DFT results

Within r²SCAN, RbAg(CN)2 (#140) is found to have an average volume per atom of 22.5 A^3/atom.
Ba4Zn2Fe2O9 (#5) was studied in r²SCAN, where its average volume per atom equals 15.6 A^3/atom.
Cs3SbBr6 (#225) was studied in r²SCAN+rVV10, where its average volume per atom equals 45.1 A^3/atom.
manganous acid (MnO(OH)2) (#9) was studied in r²SCAN+U, where its average volume per atom equals 7.2 A^3/atom.
LiFe(AsO4)(OH) (P-1) was studied in r²SCAN+rVV10, where its average volume per atom equals 10.2 A^3/atom. As measured, it has a volume of 10.33 Å³/atom (120 K, diffraction).
Within GGA-PBE, Li5Tl2 (#166) is found to have an average volume per atom of 18.9 A^3/atom. In experiments on it, the volume is 18.71 Å³/atom (diffraction).
Within HSE, AgZnAs (#216) is found to have an average volume per atom of 19.7 A^3/atom.
Within r²SCAN, YbLuMgSi2 (Cmmm) is found to have an average volume per atom of 20.9 A^3/atom.
Sr6Mn5Re6O32 (#148) was studied in r²SCAN, where its average volume per atom equals 13.9 A^3/atom.
Rb2NiF5 (#123) was studied in r²SCAN+U, where its average volume per atom equals 18.0 A^3/atom.
Within GGA-PBE, LiRhO2 (Fd-3m) is found to have an average volume per atom of 9.8 A^3/atom.
AgCr2Se3Cl (#46) was studied in r²SCAN, where its average volume per atom equals 21.9 A^3/atom.
RbTl2VO4 (#11) was studied in r²SCAN+rVV10, where its average volume per atom equals 19.3 A^3/atom.
alpha-cristobalite beryllium difluoride was studied in r²SCAN, where its average volume per atom equals 11.7 A^3/atom. In experiments on BeF2 (P6222), the volume is 12.43 Å³/atom (diffraction).
Within r²SCAN, U2TiO6 (#13) is found to have an average volume per atom of 12.6 A^3/atom.
Within r²SCAN, Ba2CdO2S (#160) is found to have an average volume per atom of 23.2 A^3/atom.
Ti2CuBe3 (#166) was studied in LDA, where its average volume per atom equals 10.9 A^3/atom.
PbGa2Te4 (#97) was studied in r²SCAN, where its average volume per atom equals 32.5 A^3/atom.
Within r²SCAN, TiRhGa (#194) is found to have an average volume per atom of 14.5 A^3/atom.
Within r²SCAN, CaRh2O4 (#62) is found to have an average volume per atom of 10.8 A^3/atom. Measurements on it find a volume of 10.48 Å³/atom (diffraction).
NbFeCo2 (#225) was studied in r²SCAN, where its average volume per atom equals 13.1 A^3/atom.
ordered LiBr0.75Cl0.25 (#166) was studied in r²SCANh, where its average volume per atom equals 19.6 A^3/atom.
La3Mn4O12 (#139) was studied in r²SCAN, where its average volume per atom equals 11.6 A^3/atom.
Within r²SCAN, KCoFeO4 (#9) is found to have an average volume per atom of 16.0 A^3/atom.